Computed values

We ran LAK on a neutral missing aluminum atom (VAl) (site 1 of 6) in orthorhombic TaNbMo2Al12 (Pmmm) (32-atom simulation cell, with respect to the elemental phases) (remark: doubtful: it includes the strain energy of another functional's geometry) and found that its E_f is -0.02 eV.
We ran revPBE on a tetragonal LaFeSi(100) slab (P4/nmm) (film thickness 16.2 Å) (remark: doubtful) and found that its vacuum work function is 3.05 eV. In the lab, LaFeSi (P4/nmm) shows a work function of 3.2 eV (powder).
We ran HSE06 on monoclinic CoNiO4 (P2/m) and found that its net magnetization is 0.17 μB per atom.
We ran PET-OMAD-S (machine-learned potential) on a tetragonal Ga2Ta3(100) slab (P4/mbm) (film thickness 13.7 Å) and found that its E_surf is 2.78 J m⁻².
When a 2D sheet of ZrS2 is calculated with PBE, the conduction band minimum below the vacuum level is 5.25 eV.
We ran HSE06 on trigonal Rb2PdC2 (P-3m1) and found that its computed direct band gap is 2.388 eV. In experiments on it, the smallest direct gap is 2.77 eV (powder, diffuse reflectance).
We ran optB86b-vdW on the (110) surface of PtAgCuZn (Pmm2) (6.7 Å film) (remark: doubtful: it includes the strain energy of another functional's geometry) and found that its E_surf is 1.32 J m⁻².
We ran PBE on a neutral Nb vacancy in Cu3NbSe3S (R3m) (32-atom cell) and found that its net magnetic moment of the simulation cell (spin only) is 1 Bohr magnetons and its highest spin magnetic moment among all atomic sites is 0.101 Bohr magnetons.
We ran PBE+D3 on monoclinic Li2H4O2BrCl (P2_1/m) and found that its ΔH_f is -1.40 eV atom⁻¹.
When a substitutional cadmium impurity at the gallium site (CdGa) in orthorhombic BaLaGaO4 (P2_12_12_1) (1 out of 4) is calculated with PBEsol (remark: doubtful: it includes the strain energy of another functional's geometry), the ΔE_sub is 3.97 eV.
When a monoclinic KSb2(010) slab (C2/m) (film thickness 8.4 Å) is calculated with PBE, the E_surf is 0.26 J m⁻².
We ran GFN1-xTB (tight binding) on tetragonal HfGeSi4N8 (I-4) and found that its average electron effective mass is 1.20 m0.
We ran SevenNet-l3i5 (machine-learned potential) on monoclinic YSc2AlN4 (P2/m) and found that its ΔH_f is -1.54 eV atom⁻¹.
We ran PBEsol on Mg substituting for Cu in delafossite LaCuO2 (R-3m) (1 in 8) and found that its cell length a is 3.813 Å, its c-axis lattice parameter is 16.96 Å, its average distance from the dopant site to its 2 nearest neighbors is 1.878 Å and its ΔV_atom/V_atom is 0.625 %.
We ran r2SCAN on monoclinic Sn2Si3C2Ge3 (Cm) and found that its near-Fermi-level density of states (DOS, window half-width ≈ 0.4 eV) is 0.137 states/eV per atom.
When hcp Ag (P6_3/mmc) is calculated with WC, the near-Fermi-level density of states (DOS, window half-width ≈ 0.2 eV) is 0.290 states/eV per atom and the avg. Fermi velocity v_F is 13.27 10⁵ m/s.
We ran PET-MAD-S 1.6 (machine-learned potential) on a rhombohedral InGaNAs(11-20) slab (R3m) (film thickness 5.6 Å) and found that its E_surf is 0.80 J m⁻².
When a tetragonal MnNiAl2(110) slab (P4/mmm) (film thickness 5.9 Å) is calculated with SevenNet-l3i5 (machine-learned potential), the E_surf is 1.63 J m⁻².
We ran PBEsol on the (11-20) surface of HfWN2 (P-6m2) (4.4 Å film) and found that its vacuum work function is 4.09 eV.
When the (001) surface of alpha-cristobalite SiO2 (P41212) (5.3 Å film) is calculated with PBEsol, the E_surf is 2.05 J m⁻². In the lab, SiO2 (phase not stated) shows a mean surface energy of 0.307 J/m² (silica).
When a trigonal B6N3As2P(10-10) slab (P31m) (film thickness 13.4 Å) is calculated with PBEsol, the conduction band minimum below the vacuum level is 4.03 eV.
We ran PBEsol on Zn3CdO4 (Pm-3m) and found that its isotropic aggregate V_S is 2.893 km s⁻¹ and its Θ_D (elastic) is 438.5 K.
We ran r²SCAN+D3(BJ) on Cd substituting for In (site 2 of 3) in In3GaTe4 (P3m1) (16.7% Cd) and found that its computed largest energy gap near the Fermi level is 0.253 eV and its computed occupied-unoccupied gap is 0.000 eV.
When cubic LaY3N4 (Pm-3m) is calculated with r2SCAN, the cell volume per atom is 15.7 Å³ per atom.